## Cu1 Ge2 La1 (No. 63)
r²SCAN results
cell volume per atom: 20 Å3/atom

## LiPtH2 (R-3m)
phonons alone in PBEsol, at 300 K, with spin-orbit coupling results
resistivity due to phonon scattering at 300 K, calculated with spin-orbit interaction: 5.95 μΩ·cm
electron mean free path at 300 K including spin-orbit coupling: 27.7 nm

## Ar1 Cl3 Hf1 (No. 194)
r²SCAN+rVV10 results
heat of formation: -1.6 eV per atom

## Au2 P2 Th1 (No. 164)
r²SCAN results
remark: without LO-TO splitting
highest Γ-point phonon frequency: 257 cm-1

## LiCdF3 (R3c)
r²SCAN results
Fröhlich α$_e$: 3.39
electron Fröhlich polaron binding energy E$_{pol}$: 188.0 meV
dimensionless Fröhlich parameter α (holes): 10.48
mean LO-phonon energy E$_{LO}$: 53 meV
high-frequency dielectric constant ε$_∞$ used in the polaron model: 2.41
static dielectric constant ε$_0$ in the Fröhlich polaron model: 7.9

## layered lithium iron dioxide
a learned potential, Reuss's bound at 300 K, on a structure that the potential relaxed and DFT didn't results
MLFF Reuss bound on the bulk modulus at T = 300 K: 121.6 GPa
experimental value: LiFeO2 (disordered rock salt, Fm-3m): bulk modulus 152.8 GPa (300 K, synchrotron powder XRD)

## O7 Se1 Te2 (No. 31)
r²SCAN+rVV10 results
crystal density: 4.92 g/cc
energy relative to competing phases: 37 meV atom⁻¹
atomisation energy per atom: 3.70 eV per atom
experimental value: density 4.85 g/cm³ (X-ray diffraction)

## Li7Mn2O6F3 (C2/m)
r²SCAN+U results
crystal density: 3.53 g/cc
energy relative to competing phases: 1 meV atom⁻¹

## H3 Ir1 Mg2 (No. 123)
linear response in r²SCAN results
EPC constant λ: 0.28

## Au1 H7 K3 Pd2 (No. 10)
r²SCAN+rVV10 results
heat of formation: -0.3 eV per atom

## In1 Nb1 Ti2 (No. 225)
r²SCAN results
crystal density: 6.96 g/cc
energy relative to competing phases: 42 meV atom⁻¹
electronic density of states at the Fermi level N(E$_F$): 0.83 per eV per atom

## PaNi (Cmcm)
r²SCAN results
heat of formation: -0.3 eV per atom

## Li3 O4 U1 (No. 139)
r²SCAN results
crystal density: 6.42 g/cc
energy relative to competing phases: -41 meV atom⁻¹
atomisation energy per atom: 5.51 eV per atom

## C2 Mo3 (No. 71)
r²SCAN+rVV10 results
crystal density: 8.96 g/cc
energy relative to competing phases: 103 meV atom⁻¹
atomisation energy per atom: 6.74 eV per atom
electronic density of states at the Fermi level N(E$_F$): 0.58 per eV per atom

## Ga16 Li1 Pt8 (No. 225)
r²SCAN results
α$_{sol}$ (flat surface): 23 %
plasmonic FOM (−Re ε/Im ε) at 633 nm: 2.31
spectral reflectance at 633 nm: 82 %
luminous transmittance in daylight (10 nm film): 51 %
polarised reflectance contrast ΔR at 633 nm: 0 points
middle principal plasma frequency normalised by the highest: 1

## Li1 S2 Sb1 (No. 11)
an independent-particle absorption spectrum (r²SCAN+rVV10, shifted to HSE06's gap) results
birefringence at a wavelength of 589 nm: 0.734
n(589 nm): 2.99
calculated absorption onset relative to the band gap: 0.04 eV

## ordered ScOI$_{0.5}$Cl$_{0.5}$ (No. 99)
r²SCAN+D4 results
crystal density: 4.22 g/cc
energy relative to competing phases: 82 meV atom⁻¹

## Al3 Ir2 Pt1 Zr3 (No. 189)
GGA-PBEsol results
magnetization M: 0.0 Bohr magnetons per atom

## iodine(III) fluoride (No. 63)
r²SCAN+rVV10 results
calculated E$_g$ (direct): 1.93 eV

## As5 O18 Sb7 (No. 7)
HSE06+D3 results
cell volume per atom: 16 Å3/atom

## Cs2Pt3Te4 (Fmmm)
r²SCAN+rVV10 results
crystal density: 7.62 g/cc
atomisation energy per atom: 4.05 eV per atom

## caustic soda (No. 36)
GGA-PBEsol results
cell volume per atom: 9 Å3/atom
experimental value: NaOH (P21/m): volume 10.98 Å³/atom (diffraction)

## LiMg2AlTe4 (I-4), carriers: holes
PBEsol, with HSE06's band energies results
ρ$_{acoustic}$/ρ$_{total}$ for holes, to the nearest 5%: 10 %
density of states effective mass m*$_d$ of holes from HSE06 bands: 0.94 m_0

## Br1 Ga1 Se1 (No. 160)
HSE06+D3 results
calculated electronic band gap: 2.7 eV

## Pt1 Sr2 (No. 62)
DFT-LDA results
magnetization M: 0.0 Bohr magnetons per atom

## K2 Si1 Te3 (No. 11)
r²SCAN+rVV10 results
crystal density: 3.78 g/cc
energy relative to competing phases: 119 meV atom⁻¹
atomisation energy per atom: 3.03 eV per atom
electronic density of states at the Fermi level N(E$_F$): 0.14 per eV per atom

## Al2 Ca2 Hg1 (No. 139)
GGA-PBEsol results
cell volume per atom: 26 Å3/atom

## MoPoTe2 (Pmm2)
r²SCAN+rVV10 results
cell volume per atom: 29 Å3/atom

## Ag3 Ir1 S6 Ta2 (No. 166)
HSE results
calculated E$_g$ (direct): 1.21 eV

## Bi1 Li2 Pt1 (No. 216)
r²SCAN results
crystal density: 10.09 g/cc
atomisation energy per atom: 3.34 eV per atom
electronic density of states at the Fermi level N(E$_F$): 0.30 per eV per atom

## Cl1 N1 Ta1 (No. 59)
r²SCAN+rVV10 results
cell volume per atom: 17 Å3/atom

## Ga1 In1 Yb1 (No. 186)
r²SCAN results
electron-phonon resistivity at 300 K: 20 μΩ·cm